First-principles data

Task: estimate the GW (G₀W₀@PBE) result for ordered Sc₀.₅Al₀.₅N (P4/mmm) (biaxial ε_∥ = +3%, (100) plane).
Answer: calculated E_gap 1.63 eV

Task: estimate the PET-OMAD-S (machine-learned potential) result for Ga₃B₂P₅ (R3m).
Answer: V/N 16.5 Å^3/atom

Task: estimate the PET-OMAD-S (machine-learned potential) result for Pb₂SiSe₄ (P2₁/c) (biaxial ε_∥ = +1.5%, (001) plane).
Answer: energy difference ΔE with respect to the unstrained lattice 1.054 meV/atom and average in-plane stress (σ_xx + σ_yy)/2 (tensile > 0) 0.294 GPa

In the lab, unstrained Be (P63/mmc) shows a volume of 8.11 Å³/atom (diffraction).
Task: estimate the GGA-PBEsol result for Be (P6₃/mmc) (biaxial ε_∥ = +1.6%, (0001) plane).
Answer: V/N 8.1 Å^3/atom

Task: estimate the SevenNet-l3i5 (machine-learned potential) result for PdNiSi (P3m1) (+1.5% uniaxial deformation along [11̄00], cell otherwise fixed).
Answer: energy difference ΔE with respect to the unstrained lattice 2.097 meV/atom and σ (uniaxial, tension positive) 3.311 GPa

Task: estimate the GGA-PBE result for monoclinic ZrO₂ (P2₁/c) (biaxial ε_∥ = +1%, (001) plane) (remark: doubtful).
Answer: conduction-band effective mass 1.45 m_e

Q: What does PET-OMat-S (machine-learned potential) give for ZrHf₂IrSi₄ (Pm)?
A: The V/N is 16.4 Å^3/atom.

Task: estimate the r2SCAN+rVV10 result for SnTiSe₃Te (P2₁/m) (remark: doubtful: it includes the strain energy of another functional's geometry).
Answer: formation enthalpy -0.73 eV/atom